Gd2PtAl6Si4 (R-3m): theory against experiment

### Lattice constant a
| source | value | notes |
|---|---|---|
| PBE+U | 4.172 Å | calculated |
| lab | 4.162 Å | 293 K, diffraction |

### Lattice constant c
| source | value | notes |
|---|---|---|
| PBE+U | 51.28 Å | calculated |
| lab | 51.048 Å | 293 K, diffraction |

### Volume
| source | value | notes |
|---|---|---|
| PBE | 19.81 Å³/atom | calculated |
| r²SCAN | 19.62 Å³/atom | calculated |
| PBE+U | 19.82 Å³/atom | calculated |
| lab | 19.64 Å³/atom | 293 K, diffraction |